Simulation summary

With DFT-HSE06, we obtain for VCr3 [Immm] a formation energy of 0.69 eV per atom.
With vdW-DF3-opt1, we obtain for BaMg4Ga2Sn [P4/mmm] a mean atomic volume of 25.2 Å³/atom.
With rev-vdW-DF2, we obtain for Hf3ZrS8 [P-3m1] (remark: doubtful: it includes the strain energy of another functional's geometry) a formation energy of -1.72 eV per atom.
With SCAN, we obtain for La3NiAl5 [P-62m] a mean atomic volume of 22.6 Å³/atom.
With PET-OMat-S+D3(BJ) (machine-learned potential), we obtain for In2Al2PAs3 [R3m] (+2.25% shear strain between [1-100] and [11-20]) a strain energy per atom of 1.266 meV atom⁻¹ and a τ_shear of 0.757 GPa.
With PET-MAD-S 1.6 (machine-learned potential), we obtain for FeSi-type PdAl (+1% biaxial strain in the (001) plane) a lowest optical-branch frequency at the BZ center (negative for an imaginary mode) of 117.8 1/cm.
With DFT-PBEsol, we obtain for infinite-layer SrCuO2 [P4/mmm] a bulk modulus of 123 GPa.
Calculations on La4Zn [I4/mmm] with DFT-r2SCAN yield a mean atomic volume of 32.9 Å³/atom.
With PET-OMat-S (machine-learned potential), we obtain for CuAg [P6/mmm] an elastic stiffness constant C44 of 20.16 GPa, a Poisson's ratio (Hill) of 0.356, an aggregate compressional wave velocity VP of 3.880 km/s, a transverse elastic wave velocity in the polycrystal of 1.836 km/s and a Debye temperature ΘD from the average sound velocity of 239.0 K.
With WC, we obtain for D022 VNi3 [I4/mmm] (+0.8% uniaxial strain along [001]) a near-Fermi-level density of states (DOS, window half-width ≈ 0.2 eV) of 0.677 states/eV per atom and a mean magnitude of the group velocity on the Fermi surface of 2.712 10⁵ m/s.
With DFT-r2SCAN, we obtain for SnGeSi2O8 [Cmmm] a mean atomic volume of 9.2 Å³/atom.
Calculations on VMo2TaS8 [Pmm2] (+3% shear strain between [010] and [100]) with HSE06+D3(BJ) yield a calculated band gap Eg of 0.00 eV.
Calculations on RbCd2BO3Cl2 [R32] with DFT-HSE06 yield a formation energy of -1.79 eV per atom.
Calculations on Ti4CuAg [Cmmm] with DFT-r2SCAN yield a calculated band gap Eg of 0.00 eV.
Calculations on LuInSe2 [R3m] (+1% biaxial strain in the (0001) plane) with OFR2 yield a calculated band gap Eg of 0.76 eV.
With N12, we obtain for B3PAsSb [P3m1] a directional harmonic mean hole mass ⟨1/mh*⟩⁻¹ of 0.267 m_e, a GH of 119.2 GPa, a polycrystalline Young's modulus (Hill) of 275.3 GPa, an elastic stiffness constant C11 of 298.0 GPa and an elastic stiffness constant C12 of 52.19 GPa.
With DFT-r2SCAN, we obtain for 2H-SiC [P63mc] (+2.4% uniaxial strain along [1-100]) a strain energy per atom of 9.189 meV atom⁻¹ and a uniaxial stress σ (positive in tension) of 11.87 GPa.
Calculations on ZrW2O8 [C2/m] with rVV10 (remark: doubtful) yield a lattice parameter a of 10.38 Å and a unit-cell parameter c of 5.691 Å.
Calculations on zinc-blende CdS [F-43m] (-0.5% biaxial strain in the (110) plane) with WC yield a mean atomic volume of 24.5 Å³/atom. Measurements on unstrained CdS (F-43m) find a volume of 24.81 Å³/atom (diffraction).
With DFT-r2SCAN, we obtain for Sn3Pb3Si2 [P3m1] (+0.5% biaxial strain in the (0001) plane) a lowest optical-branch frequency at the BZ center (negative for an imaginary mode) of 20.00 1/cm.
Calculations on Ga5P2As2Sb [Imm2] with DFT-HSE06 yield a calculated direct band gap of 1.312 eV.
With MACE-MPA-0+D3(BJ) (machine-learned potential), we obtain for SrLaNO [R3m] a mean atomic volume of 17.8 Å³/atom.
Calculations on paramontroseite VO2 (+1.8% shear strain between [001] and [100]) with PET-OMat-S (machine-learned potential) (remark: doubtful: it relaxed to a cell whose proportions differ from the given one's by over 8%) yield a lowest optical-branch frequency at the BZ center (negative for an imaginary mode) of 74.57 1/cm.
Calculations on pyrite-type ZnO2 (+1% biaxial strain in the (001) plane) with HSE06+BSE yield a binding energy Eb of the lowest-energy direct exciton of 1.028 eV, an energy of the first bright exciton of 3.546 eV and a refractive index at 589 nm including excitonic effects of 1.907.
Calculations on Sr2CN2F2 [P-3m1] with SevenNet-l3i5 (machine-learned potential) (remark: without LO-TO splitting) yield a highest-frequency Γ mode without LO–TO splitting of 2135 1/cm.
With DFT-PBEsol, we obtain for Hg3ZnS2Te2 [Pmm2] (-2.4% biaxial strain in the (001) plane) a calculated band gap Eg of 0.00 eV.
With DFT-PBEsol, we obtain for Sc3N2 [P-3m1] (+0.5% biaxial strain in the (0001) plane) a near-Fermi-level density of states (DOS, window half-width ≈ 0.2 eV) of 0.307 states/eV per atom, a strain energy per atom of 0.780 meV atom⁻¹ and an average in-plane stress (σxx + σyy)/2 (tensile > 0) of 1.778 GPa.
With DFT-PBEsol, we obtain for Na5Li3O4 [P-43m] a mean electronic dielectric constant ε∞ of 3.096, a directionally averaged long-wavelength refractive index of 1.760 and a linear birefringence (e-ray index minus o-ray index) of 0.000.
Calculations on Ge6SSeTe4 [P3m1] (-1% biaxial strain in the (0001) plane) with rVV10 yield a strain energy per atom of 1.417 meV atom⁻¹ and an average in-plane stress (σxx + σyy)/2 (tensile > 0) of -0.836 GPa.
Calculations on Ca2MgAsClI2 [Pm] with DFT-HSE06 yield a me* of 0.35 m_e.
Calculations on Mn3Si [Fm-3m] (-3.6% uniaxial strain along [001]) with DFT-HSE06 yield a net magnetic moment μ of 0.75 Bohr magnetons per atom.
With DFT-HSE06, we obtain for Na4Ag2BrCl5 [Cmmm] a calculated band gap Eg of 3.12 eV.